CuAu₂Pt₃, (100)-oriented slab, thickness: approx. 9 Å, indexing: ordered cell, substitution: In for outermost Au | GGA-PBEsol | electron work function: 4.7 eV
NbTa₂N₃ (101̄0) (P6̄2c), d_slab = 13.6 Å | GGA-PBEsol | D(E) averaged from about 0.2 eV below to about 0.2 eV above E_F: 0.387 states/eV per atom
3R-MoSe₂ (R3m), ultrathin sheet, 2-layer slab | rVV10 | hole conductivity effective mass (directional harmonic mean): 1.330 mₑ
GaCu₂BS₄ (100) (I4̄), d_slab = 12.7 Å | PBE+D3(BJ) | conduction band minimum below the vacuum level: 4.2 eV
Ni3Sb4 (C2/m) | PET-OMat-S (machine-learned potential) | bulk modulus B: 91 GPa
SnS₂, As_S defect in a sheet, 1 in every 24 substituted | GGA-PBE (remark: doubtful) | electron work function: 6.3 eV
jacutingaite (HgPt₂Se₃) | r²SCAN | D(E) averaged from about 0.4 eV below to about 0.4 eV above E_F: 0.165 states/eV per atom
AgW₃Ta (010) (Cm), d_slab = 4.6 Å | GGA-PBEsol | electron work function: 4.6 eV
Mo₂S₂SeTe, ultrathin sheet | r²SCAN (remark: doubtful) | conduction band minimum below the vacuum level: 3.6 eV
La, (0001)-oriented slab, ≈9 Å thick, La → Sc substitution at the outermost La sites | LDA (VWN) (remark: doubtful: the average over energy may be far from the value at the Fermi level itself, and can even change the other way) | D(E) averaged from about 0.2 eV below to about 0.2 eV above E_F: 3.446 states/eV per atom
Zr₃STe₅ (P3m1), Se_Te defect (site 4 of 5), 1 in every 20 substituted | PBE+D3(BJ) | substitution energy: -0.6 eV
hcp Ir (P63/mmc), (10-10) surface, 14.1 Å film | GGA-PBEsol | electron work function: 5.6 eV; vs experimental value: Ir (Fm-3m): work function = 5.67 eV (one particular crystal face)
Ga₅InTe₆ (Cm), ultrathin sheet, 1 layer thick | r2SCAN+D4 | valence band maximum below the vacuum level: 5.2 eV
MoW₃Se₈ (Pmm2), neutral V_Se defect (site 4 of 4), 24-atom supercell, elemental reference states | rev-vdW-DF2 | defect formation energy: 3.1 eV
CdYCsN₂ (P4̄m2) | GGA-PBEsol | bulk modulus B: 44 GPa
β-Sn (I41/amd), (110) surface, 4.2 Å film | GGA-PBE | electron work function: 4.4 eV; vs experimental value: Sn (I41/amd): work function = 4.4 eV (W0 in W = W0 + alpha T, extrapolated to 0 K, thermionic emission)
2H-TaS₂, ultrathin sheet, 2-layer slab | PBE+D3(BJ) | electron work function: 5.9 eV; vs experimental value: TaS2 (P63/mmc): work function = 5.6 eV
VTiGe₂Si₂ (100) (C2), d_slab = 6.3 Å | r²SCAN (remark: doubtful: it includes the strain energy of another functional's geometry) | surface energy γ: 1.7 J/m^2
InAlN2 (P3m1), (11-20) surface, 6.6 Å film | GGA-PBE | computed smallest valence-to-conduction band gap at the same k-point: 1.272 eV; vs experimental value: Al0.5In0.5N (alloy, wurtzite, P63mc): optical gap = 2.56 eV (film, sputtered on sapphire, degenerate n-type 10^20-10^21 cm-3, Burstein-Moss shifted)
GaAlSc₂O₆ (R3) | GGA-PBE | alloy formation enthalpy from the R3 parent compounds Al₃GaO₆ and Sc₃GaO₆: 19.61 meV/atom
BiSnSbTe₄, neutral Sn_Bi defect in a sheet, 28 atoms per supercell | GGA-PBE (remark: doubtful: the moment doesn't fit the electron count, so bands are partly filled on this k-mesh) | computed largest energy gap near the Fermi level: 0.508 eV | computed gap between the highest occupied and lowest unoccupied levels: 0.000 eV
Y2O3 (R-3c) | HSE06@PBE | computed energy band gap: 6.1 eV; vs experimental value: Y2O3 (Ia-3): band gap = 5.6 eV (approximate value)
Cd (Fm-3m), (001) surface, 6.8 Å film | PBE+D3(BJ)+SOC | electron work function: 4.0 eV; vs experimental value: Cd (P63/mmc): work function = 4.04 eV (approximate, photoelectric threshold)
Mo₅As₄ (I4/m), neutral V_As defect, 27 atoms per supercell | GGA-PBEsol | D(E) averaged from about 0.4 eV below to about 0.4 eV above E_F: 0.582 states/eV per atom